Cs3MnO4 in I-42m; r²SCAN; volume per atom: 24.0 Å3/atom
BaCdZn2 in R3m; GGA-PBEsol; volume per atom: 25.8 Å3/atom
ScZn3AlO6 in R3m, -1.5% biaxial strain in the (11-20) plane; rigid-ion Morse (force field); volume per atom: 10.9 Å3/atom
ordered In0.125Al0.875As0.875P0.125 in Cm, at 2 GPa; PET-MAD-S 1.6 (machine-learned potential); volume per atom: 22.6 Å3/atom
LaFeSi3 in I4mm, -3% uniaxial strain along [110]; MS-PBEl; volume per atom: 16.5 Å3/atom
Rh5Co in P4/mmm, -1% uniaxial strain along [001]; GGA-PBEsol; volume per atom: 13.0 Å3/atom
C5H13N3O3 in P-1, -1% biaxial strain in the (001) plane; PET-OMat-S+D3(BJ) (machine-learned potential); volume per atom: 8.8 Å3/atom [measured: unstrained C5H13N3O3 (P-1): volume = 9.02 Å³/atom (120 K, diffraction)]
Fe5Co2Ni in Cmm2; PET-OMat-S (machine-learned potential); volume per atom: 11.4 Å3/atom
Hf2Ni4ZnGa in P-31m; GGA-PBEsol; volume per atom: 13.8 Å3/atom
Ca2Ni4AgSb3 in P-4m2; vdW-DF3-opt1; volume per atom: 18.8 Å3/atom
ScPtCuTl in F-43m; GGA-PBEsol; volume per atom: 17.1 Å3/atom
V4AlSn in I422; MS1; volume per atom: 15.6 Å3/atom
rock-salt YS in Fm-3m; r²SCAN; volume per atom: 21.1 Å3/atom [measured: volume = 20.65 Å³/atom (diffraction)]
CsGeSb in P63mc; GGA-PBEsol; volume per atom: 35.3 Å3/atom
TaNb2BiO10 in Cm, at 8 GPa; GGA-PBEsol; volume per atom: 12.5 Å3/atom
CsUTiTe5 in Pmma; SevenNet-l3i5 (machine-learned potential); volume per atom: 35.2 Å3/atom
Na2LaScTe4 in P2/m; PET-OMat-S (machine-learned potential); volume per atom: 32.4 Å3/atom
CaCe2O4 in Fd-3m; r²SCAN; volume per atom: 17.9 Å3/atom
In2Al4P3Sb3 in P3m1; GGA-PBEsol; volume per atom: 26.3 Å3/atom
Ga2AlN2As in Imm2; MACE-MPA-0 (machine-learned potential) (remark: doubtful: it relaxed to a cell whose proportions differ from the given one's by over 8%); volume per atom: 14.7 Å3/atom
MgAgPt3Si in R3m; PET-OMAD-S (machine-learned potential); volume per atom: 15.8 Å3/atom
U2OsC2 in I4/mmm, +2.4% biaxial strain in the (001) plane; PET-OMat-S (machine-learned potential); volume per atom: 15.4 Å3/atom
Cr2Fe3Ni4 in C2/m; GGA-PBEsol (remark: doubtful); volume per atom: 10.7 Å3/atom
Cs2UO2Cl4 in C2/m, +1.5% biaxial strain in the (001) plane; r²SCAN; volume per atom: 30.2 Å3/atom [measured: unstrained Cs2UO2Cl4 (C2/m): volume = 29.24 Å³/atom (diffraction)]